Computed values

hexagonal H2CdO2, -1.6% biaxial strain in the (0001) plane
functional: LDA
cell volume per atom: 9 Å3/atom
measured: unstrained H2CdO2 (Cm): volume = 9.85 Å³/atom (diffraction)

Sc2O3 (scandium(III) oxide) (R-3c, No. 167), at 2 GPa
functional: PBEsol
cell volume per atom: 11 Å3/atom
measured: Sc2O3 (Ia-3) at ambient pressure: volume = 11.96 Å³/atom (diffraction)

LiFe2ZnAs2 (P4mm), +1% uniaxial strain along [001]
functional: PBEsol
cell volume per atom: 14 Å3/atom

Pb3SnGe4 (P3m1, No. 156)
functional: PBE
cell volume per atom: 32 Å3/atom